Benchmark for C21H19N3O4 (P1)

### Volume
| source | value | notes |
|---|---|---|
| lab | 9.62 Å³/atom | 113 K, diffraction |
| r2SCAN+rVV10 | 9.17 Å³/atom | calculated |